Simulation summary

B19 TiPd (Pmma), (110) surface / DFT (r2SCAN) / surface energy γ: 1.89 J m-2
Bi2InO4F (P2/m) / DFT (r2SCAN) / B0: 91 GPa
CuSbSe (Pnma), (201) surface / r2SCAN+rVV10 / surface energy γ: 0.50 J m-2
MoCoPt2 (P4/mmm) / DFT (r2SCAN) / crystal density: 15.86 g/cm³ / energy relative to competing phases: 203 meV/atom / cohesive energy (E_coh): 5.52 eV atom⁻¹ / density of states at the Fermi energy: 0.85 per eV per atom
V2SnC MAX phase / DFT (r2SCAN) (remark: the magnetic order is undecided) / total magnetic moment per atom: 0.00 Bohr magnetons per atom
NaU3O8 (P-62m) / DFT (r2SCAN) / modulus of rigidity: 56 GPa / Young's modulus of elasticity: 151 GPa
Mg8Zn3GeTe12 (P1) / r2SCAN+rVV10 / atomic volume: 32.3 Å³/atom
Sc3ZrN3 (I-43m), neutral N vacancy, N-rich / DFT (r2SCAN) / defect formation energy: 4.75 eV
BaSm2PtO5 (P4/mbm) / DFT (r2SCAN) (remark: 4f moments left out) / total magnetic moment per atom: 0.00 Bohr magnetons per atom
trigonal zirconium(IV) molybdate (P-31c) / r2SCAN+rVV10 / atomic volume: 15.3 Å³/atom; vs lab value: ZrMo2O8 (C2/c): volume 13.00 Å³/atom (diffraction)
TmZr5 (P-62m) / DFT (r2SCAN) / crystal density: 7.11 g/cm³ / energy relative to competing phases: 17 meV/atom / density of states at the Fermi energy: 0.64 per eV per atom
ZrTiIr (Imma), (001) slab / DFT (r2SCAN) / work function φ: 3.55 eV
Y5Pd2Te2 (Cmcm), (001) surface, slab: large / RPBE / ΔE_ads(OH) at the RPBE level: -1.97 eV
Sr3ZnSe4 (P-43m) / r2SCAN+rVV10 / modulus of rigidity: 4 GPa / Young's modulus of elasticity: 13 GPa
AlSiCN (P3m1) / a learned potential, at 300 K with vibrations, on a structure that the potential relaxed and DFT didn't / V(300 K) from an ML potential including phonons: 10.42 Å³/atom
Mg4NiO4(OH)2 (P-3) / r2SCAN+U+rVV10 / modulus of rigidity: 69 GPa / Young's modulus of elasticity: 166 GPa